FrBaF₃ (R3c) was studied in hybrid DFT (HSE06), where its a-axis length equals 7.161 angstrom, its lattice parameter c equals 17.39 angstrom, its volumetric mass density equals 5.384 g cm⁻³ and its average nearest-neighbor distance equals 2.674 angstrom.
Within hybrid DFT (HSE06), Rb₂ZrClBr₅ (I4mm) is found to have an a-axis length of 7.703 angstrom, a lattice parameter c of 10.74 angstrom, a volumetric mass density of 3.633 g cm⁻³, an average nearest-neighbor distance of 2.854 angstrom and a mean Br NN distance of 2.630 angstrom.
Within DFT (r2SCAN), MgZnSn₂As₄ (I4̄) is found to have an a-axis length of 5.965 angstrom, a lattice parameter c of 11.90 angstrom, a volumetric mass density of 4.917 g cm⁻³ and an average nearest-neighbor distance of 2.532 angstrom.
In the lab, Ti2Sn (P63/mmc) shows a = 4.65 Å (hP6). Within DFT (r2SCAN), Ti₂Sn (P6₃/mmc) is found to have an a-axis length of 4.730 angstrom, a lattice parameter c of 5.621 angstrom, a volumetric mass density of 6.540 g cm⁻³, an average nearest-neighbor distance of 2.757 angstrom, a minimum distance from Ti to its nearest neighbors of 2.731 angstrom and a maximum distance from Ti to its first-shell neighbors of 3.071 angstrom.
TiCu₃ (Pmmn) was studied in DFT (r2SCAN), where its a-axis length equals 4.270 angstrom, its b equals 5.383 angstrom, its lattice parameter c equals 4.384 angstrom, its volumetric mass density equals 7.859 g cm⁻³, its average nearest-neighbor distance equals 2.517 angstrom and its minimum distance from Ti to its nearest neighbors equals 2.557 angstrom.
Within DFT (r2SCAN), V₃C₂N (Immm) (+1% isotropic strain within the (001) plane) is found to have an a-axis length of 2.949 angstrom, a b of 4.161 angstrom, a lattice parameter c of 8.737 angstrom, a volumetric mass density of 5.912 g cm⁻³, an average nearest-neighbor distance of 2.048 angstrom and a minimum distance from C to its nearest neighbors of 2.034 angstrom.
Sc₂AsS (R3̄m) was studied in DFT (r2SCAN), where its a-axis length equals 3.783 angstrom, its lattice parameter c equals 18.52 angstrom, its volumetric mass density equals 4.273 g cm⁻³ and its average nearest-neighbor distance equals 2.672 angstrom.
Within DFT (r2SCAN), Ag2CdGeTe2Se2 (C2) (+1.5% biaxial strain in the (100) plane) is found to have an a-axis length of 13.57 angstrom, a b of 6.226 angstrom, a lattice parameter c of 6.198 angstrom, a volumetric mass density of 5.744 g cm⁻³, an average nearest-neighbor distance of 2.555 angstrom and a minimum distance from Ag to its nearest neighbors of 2.631 angstrom.
Within DFT (r2SCAN), B3N2P (I-4m2) is found to have an a-axis length of 2.785 angstrom, a lattice parameter c of 11.87 angstrom, a volumetric mass density of 3.299 g cm⁻³, an average nearest-neighbor distance of 1.676 angstrom, a minimum distance from N to its nearest neighbors of 1.636 angstrom and a maximum distance from N to its first-shell neighbors of 1.642 angstrom.
SrHfV2O8 (C2/m) was studied in DFT (r2SCAN), where its a-axis length equals 8.737 angstrom, its b equals 5.732 angstrom, its lattice parameter c equals 7.344 angstrom, its volumetric mass density equals 4.480 g cm⁻³, its average nearest-neighbor distance equals 1.800 angstrom and its lattice parameter β (conventional cell) equals 91.17 degrees.
Ta₂Nb₂Ru (I4/mmm) was studied in DFT (r2SCAN), where its a-axis length equals 3.216 angstrom, its lattice parameter c equals 16.40 angstrom, its volumetric mass density equals 12.70 g cm⁻³, its average nearest-neighbor distance equals 2.781 angstrom and its mean bond length at the Ru site for 8-fold coordination equals 2.771 angstrom.
Within DFT (r2SCAN), In₂AlGaS₄ (Cm) (+1% isotropic strain within the (010) plane) is found to have an a-axis length of 11.10 angstrom, a b of 6.851 angstrom, a lattice parameter c of 6.170 angstrom, a volumetric mass density of 3.866 g cm⁻³, an average nearest-neighbor distance of 2.403 angstrom and a minimum distance from S to its nearest neighbors of 2.232 angstrom.
Within DFT (r2SCAN), In₄Al₂NSbAs₄ (Pm) (+1% uniaxial deformation along [100]) is found to have an a-axis length of 7.266 angstrom, a b of 4.085 angstrom, a lattice parameter c of 10.16 angstrom, a volumetric mass density of 5.223 g cm⁻³, an average nearest-neighbor distance of 2.428 angstrom and a minimum distance from N to its nearest neighbors of 2.180 angstrom.
Within hybrid DFT (HSE06), Hf₂NbV₅S₁₂ (P1) (+3.6% isotropic strain within the (001) plane) is found to have an a-axis length of 7.860 angstrom, a b of 7.870 angstrom, a lattice parameter c of 7.603 angstrom, a volumetric mass density of 4.322 g cm⁻³, an average nearest-neighbor distance of 2.350 angstrom and a minimum distance from Nb to its nearest neighbors of 2.379 angstrom.
TiZn₂Ge (C2/m) was studied in DFT (r2SCAN), where its a-axis length equals 5.402 angstrom, its b equals 5.390 angstrom, its lattice parameter c equals 4.037 angstrom, its volumetric mass density equals 7.098 g cm⁻³, its average nearest-neighbor distance equals 2.695 angstrom and its mean bond length at the Ge site for 12-fold coordination equals 2.751 angstrom.
GaAl₂P₃ (Imm2) (pressure: 4 GPa) was studied in DFT (r2SCAN), where its a-axis length equals 3.815 angstrom, its b equals 11.44 angstrom, its lattice parameter c equals 5.387 angstrom, its volumetric mass density equals 3.059 g cm⁻³, its average nearest-neighbor distance equals 2.334 angstrom and its minimum distance from P to its nearest neighbors equals 2.334 angstrom.
Experimentally, Gd2O3 (phase not stated) has a density of 7.407 g/cm³ (powder, 288 K, printed as relative density). Within DFT (PBEsol), hexagonal gadolinium sesquioxide is found to have an a-axis length of 3.702 angstrom, a lattice parameter c of 5.835 angstrom, a volumetric mass density of 8.691 g cm⁻³, an average nearest-neighbor distance of 2.297 angstrom, a minimum distance from Gd to its nearest neighbors of 2.227 angstrom and a maximum distance from Gd to its first-shell neighbors of 2.580 angstrom.
Cd₄SSeTe₂ (R3m) (-1% isotropic strain within the (0001) plane) was studied in hybrid DFT (HSE06), where its a-axis length equals 4.401 angstrom, its lattice parameter c equals 44.00 angstrom, its volumetric mass density equals 5.508 g cm⁻³, its average nearest-neighbor distance equals 2.672 angstrom, its minimum distance from Se to its nearest neighbors equals 2.648 angstrom and its maximum distance from Se to its first-shell neighbors equals 2.680 angstrom.
Within DFT (r2SCAN), Li₃MoO₃F₃ (R3) is found to have an a-axis length of 5.041 angstrom, a lattice parameter c of 13.87 angstrom, a volumetric mass density of 3.621 g cm⁻³, an average nearest-neighbor distance of 1.883 angstrom, a minimum distance from Mo to its nearest neighbors of 1.745 angstrom and a maximum distance from Mo to its first-shell neighbors of 1.745 angstrom.
In experiments on unstrained Cu2Al3 (P-3m1), a = 4.106, c = 5.094 Å (powder). Cu₂Al₃ (P3̄m1) (+2% uniaxial deformation along [112̄0]) was studied in DFT (r2SCAN), where its a-axis length equals 4.099 angstrom, its lattice parameter c equals 4.980 angstrom, its volumetric mass density equals 4.704 g cm⁻³, its average nearest-neighbor distance equals 2.455 angstrom, its minimum distance from Cu to its nearest neighbors equals 2.443 angstrom and its maximum distance from Cu to its first-shell neighbors equals 2.897 angstrom.
Within hybrid DFT (HSE06), MgAl₂TiO₆ (R3) is found to have an a-axis length of 4.909 angstrom, a lattice parameter c of 13.25 angstrom, a volumetric mass density of 4.001 g cm⁻³, an average nearest-neighbor distance of 1.884 angstrom, a minimum distance from Ti to its nearest neighbors of 1.895 angstrom and a maximum distance from Ti to its first-shell neighbors of 2.028 angstrom.
InGaAl₂N₄ (C2/m) (pressure: 12 GPa) was studied in hybrid DFT (HSE06), where its a-axis length equals 9.837 angstrom, its b equals 2.948 angstrom, its lattice parameter c equals 5.136 angstrom, its volumetric mass density equals 6.670 g cm⁻³, its average nearest-neighbor distance equals 2.024 angstrom and its minimum distance from N to its nearest neighbors equals 1.982 angstrom.
Be4ZrTi (Immm) (+0.5% biaxial strain in the (001) plane) was studied in DFT (r2SCAN), where its a-axis length equals 3.743 angstrom, its b equals 6.164 angstrom, its lattice parameter c equals 6.553 angstrom, its volumetric mass density equals 3.847 g cm⁻³, its average nearest-neighbor distance equals 2.309 angstrom and its minimum distance from Ti to its nearest neighbors equals 2.580 angstrom.
Within DFT (r2SCAN), In₂AlN₃ (P3m1) (-1% isotropic strain within the (0001) plane) is found to have an a-axis length of 3.347 angstrom, a lattice parameter c of 8.434 angstrom, a volumetric mass density of 6.061 g cm⁻³, an average nearest-neighbor distance of 2.010 angstrom, a minimum distance from N to its nearest neighbors of 1.855 angstrom and a maximum distance from N to its first-shell neighbors of 2.185 angstrom.
Within hybrid DFT (HSE06), GePb₂Te₃ (P3̄m1) (pressure: 6 GPa) is found to have an a-axis length of 4.300 angstrom, a lattice parameter c of 10.70 angstrom, a volumetric mass density of 8.428 g cm⁻³, an average nearest-neighbor distance of 3.023 angstrom, a minimum distance from Pb to its nearest neighbors of 3.124 angstrom and a maximum distance from Pb to its first-shell neighbors of 3.135 angstrom.
MgScNO (P4/mmm) was studied in DFT (r2SCAN), where its a-axis length equals 3.115 angstrom, its lattice parameter c equals 4.370 angstrom, its volumetric mass density equals 3.886 g cm⁻³ and its average nearest-neighbor distance equals 2.185 angstrom.
Y₄AsBiSb₂ (Cmmm) was studied in DFT (r2SCAN), where its a-axis length equals 8.711 angstrom, its b equals 12.29 angstrom, its lattice parameter c equals 4.328 angstrom, its volumetric mass density equals 6.332 g cm⁻³, its average nearest-neighbor distance equals 3.025 angstrom and its minimum distance from Bi to its nearest neighbors equals 3.162 angstrom.
Rh₅Sn (Cmmm) was studied in DFT (r2SCAN), where its a-axis length equals 3.873 angstrom, its b equals 11.64 angstrom, its lattice parameter c equals 3.895 angstrom, its volumetric mass density equals 11.98 g cm⁻³, its average nearest-neighbor distance equals 2.694 angstrom and its mean bond length at the Sn site for 12-fold coordination equals 2.768 angstrom.
Experiment gives unstrained YCuO2 (3-layer polytype, R-3m) a = 3.53, c = 17.13 Å (powder). Within DFT (PBEsol), delafossite YCuO₂ (R3̄m) (+1.6% isotropic strain within the (0001) plane) is found to have an a-axis length of 3.568 angstrom, a lattice parameter c of 16.76 angstrom, a volumetric mass density of 4.974 g cm⁻³, an average nearest-neighbor distance of 1.924 angstrom, a minimum distance from Cu to its nearest neighbors of 1.804 angstrom and a maximum distance from Cu to its first-shell neighbors of 1.804 angstrom.
AlInSbBi (Pmm2) was studied in DFT (r2SCAN), where its a-axis length equals 4.549 angstrom, its b equals 4.573 angstrom, its lattice parameter c equals 6.474 angstrom, its volumetric mass density equals 5.827 g cm⁻³ and its average nearest-neighbor distance equals 2.754 angstrom.
BaMg2O3 (Immm) (at 12 GPa) was studied in DFT (r2SCAN), where its a-axis length equals 3.495 angstrom, its b equals 4.069 angstrom, its lattice parameter c equals 10.24 angstrom, its volumetric mass density equals 5.335 g cm⁻³, its average nearest-neighbor distance equals 2.090 angstrom and its minimum distance from Mg to its nearest neighbors equals 1.958 angstrom.
Ga₂B₄As₃Sb₃ (P3m1) (-1% isotropic strain within the (0001) plane) was studied in DFT (r2SCAN), where its a-axis length equals 3.716 angstrom, its lattice parameter c equals 18.61 angstrom, its volumetric mass density equals 5.764 g cm⁻³, its average nearest-neighbor distance equals 2.226 angstrom, its minimum distance from B to its nearest neighbors equals 2.069 angstrom and its maximum distance from B to its first-shell neighbors equals 2.278 angstrom.